{"compound": "monoclinic TlCuZn₇Be₇S₁₆", "space_group": "Cm, No. 8", "method": "r2SCAN", "cell volume per atom [Å3/atom]": 17.6}
{"compound": "tetragonal SrCaY₂F₁₀", "space_group": "I4/mmm, No. 139", "method": "r2SCAN+rVV10", "cell volume per atom [Å3/atom]": 13.3}
{"compound": "monoclinic BeGa₂₃Nb₅PO₄₈", "space_group": "Cm, No. 8", "method": "r2SCANh", "cell volume per atom [Å3/atom]": 11.1}
{"compound": "Nb2CSe2", "space_group": "P63mc", "method": "r2SCAN+rVV10", "cell volume per atom [Å3/atom]": 17.3}
{"compound": "orthorhombic Fe₇Pd₆", "space_group": "Pbam, No. 55", "method": "r2SCAN", "cell volume per atom [Å3/atom]": 13.5}
{"compound": "Ti3N4", "space_group": "Pm-3m", "method": "r2SCAN", "cell volume per atom [Å3/atom]": 10.1}
{"compound": "Ti3SnO8", "space_group": "P-4m2", "method": "r2SCAN", "cell volume per atom [Å3/atom]": 12.0}
{"compound": "rhombohedral MgCO₃ (magnesium carbonate)", "space_group": "R32, No. 155", "method": "r2SCAN+rVV10", "cell volume per atom [Å3/atom]": 9.6, "experiment": "MgCO3 (R-3c): volume 9.31 Å³/atom (297 K, diffraction)"}
{"compound": "triclinic Cu₃Ga₉O₁₆", "space_group": "P-1, No. 2", "method": "r2SCAN+U+rVV10", "cell volume per atom [Å3/atom]": 10.6}
{"compound": "tetragonal Al₂CTe", "space_group": "I-42d, No. 122", "method": "HSE06+D3", "cell volume per atom [Å3/atom]": 17.9}
{"compound": "spinel CdAl2O4", "space_group": "Fd-3m", "method": "r2SCAN", "cell volume per atom [Å3/atom]": 10.5}
{"compound": "orthorhombic AgPS", "space_group": "Pnma, No. 62", "method": "r2SCAN", "cell volume per atom [Å3/atom]": 20.8}
{"compound": "monoclinic PbCu₆MnW₈O₃₂", "space_group": "C2, No. 5", "method": "r2SCAN+U", "cell volume per atom [Å3/atom]": 11.4}
{"compound": "trigonal Zn₂₈PdO₃₀", "space_group": "P31m, No. 157", "method": "r2SCAN", "cell volume per atom [Å3/atom]": 11.7}
{"compound": "cubic NaBaScWO₆", "space_group": "F-43m, No. 216", "method": "r2SCAN", "cell volume per atom [Å3/atom]": 13.1}
{"compound": "orthorhombic PbO (lead(II) oxide)", "space_group": "Aem2, No. 39", "method": "r2SCAN+rVV10", "cell volume per atom [Å3/atom]": 19.1, "experiment": "PbO (P4/nmm): volume 19.88 Å³/atom (300 K, diffraction)"}
{"compound": "tetragonal CsTb₃Cu₈Ge₈", "space_group": "P4/mmm, No. 123", "method": "r2SCAN", "cell volume per atom [Å3/atom]": 18.6}
{"compound": "cubic CsInF₃", "space_group": "Fm-3m, No. 225", "method": "PBEsol", "cell volume per atom [Å3/atom]": 20.4}
{"compound": "orthorhombic LiTiTa₃N₅", "space_group": "Pmm2, No. 25", "method": "r2SCAN", "cell volume per atom [Å3/atom]": 10.0}
{"compound": "rhombohedral CaLa₂SnO₆", "space_group": "R-3, No. 148", "method": "HSE06", "cell volume per atom [Å3/atom]": 14.5}
{"compound": "orthorhombic Rb₂MgH₄", "space_group": "Pnma, No. 62", "method": "r2SCAN", "cell volume per atom [Å3/atom]": 20.5}
{"compound": "hexagonal CoO(OH) (cobalt oxyhydroxide)", "space_group": "P6₃mc, No. 186", "system": "NSP calculation", "method": "r2SCAN+rVV10", "cell volume per atom [Å3/atom]": 7.6, "experiment": "CoO(OH) (P63/mmc): volume 7.77 Å³/atom (diffraction)"}
{"compound": "hexagonal Ba(O₂)₂ (barium superoxide)", "space_group": "P6₃/mmc, No. 194", "method": "r2SCAN+rVV10", "cell volume per atom [Å3/atom]": 14.3}
{"compound": "hexagonal RbVF₄", "space_group": "P-62m, No. 189", "method": "r2SCAN+U", "cell volume per atom [Å3/atom]": 16.3}